Calculated properties

compound; space group; case; theory; volume [Å3/atom]; measured
MgO; P4/mmm; treated as non-magnetic; r2SCAN+rVV10; 15.5; MgO (Fm-3m): volume 9.34 Å³/atom (300 K, diffraction)
CCr2Mg; P63/mmc; -; DFT-PBEsol; 11.9; -
PS3; C2; -; r2SCAN+rVV10; 24.1; -
(CH3Cl)2(Cl2); P21/c; -; rev-vdW-DF2; 15.6; -
CdGa2Sb2Te; Imm2; -; DFT-r2SCAN; 30.8; -
Cu2HfO4; P2/c; -; DFT-r2SCAN; 11.8; -
FeNa2O7Sc3; P63/mmc; -; r2SCAN+U; 11.6; -
BaSbTe4Zn; P2/c; -; DFT-r2SCAN; 37.5; -